NaH (Fm-3m): calculated and measured properties

Lattice constant a: calculated: r²SCAN0 4.783 Å; vdW-DF-cx 4.867 Å; PBE0 4.805 Å; PBE 4.83 Å; RPBE 4.927 Å; revPBE 4.918 Å; LDA 4.691 Å; PBEsol 4.792 Å; LAK 4.741 Å; HSE06 4.804 Å; vdW-DF2 4.808 Å; r²SCAN+D4 4.781 Å; r2SCAN 4.786 Å; r²SCAN+rVV10 4.778 Å | experiment: 4.879 Å (fcc)
Cohesive energy: calculated: RPA, on the r²SCAN structure 1.99 eV/atom; PBE 1.87 eV/atom; r2SCAN 1.99 eV/atom; diffusion Monte Carlo, on the r²SCAN structure 2.03 eV/atom; AFQMC, on the r²SCAN structure 2.04 eV/atom; the RPA on formation and cohesion (on PBE's orbitals) 1.98 eV/atom; r²SCAN+rVV10 2.03 eV/atom; diffusion Monte Carlo on cohesion (with LDA's fixed nodes) 2.02 eV/atom | experiment: 1.98 eV per atom; 91.7 kcal/mol, or 1.99 eV per atom (atomization energy per formula unit)
Bulk modulus: calculated: CHGNet 0.3.0 (machine-learned potential) 32.64 GPa; r²SCAN+rVV10 25 GPa; MACE-MPA-0 (machine-learned potential) 23.09 GPa; AM05 21.84 GPa; r²SCAN+D4 24.56 GPa; PW91 23.2 GPa; PBEsol+D3(BJ) 27.2 GPa; PET-MAD-S 1.6 (machine-learned potential) 19.87 GPa; LDA 27.6 GPa; PBEsol 24.12 GPa; PET-OMat-S (machine-learned potential) 26.86 GPa; r²SCAN+D3(BJ) 26.19 GPa; r2SCAN 24 GPa; PBE 23.35 GPa | experiment: 19.4 GPa (powder, high-pressure X-ray diffraction); 19 GPa (NaCl)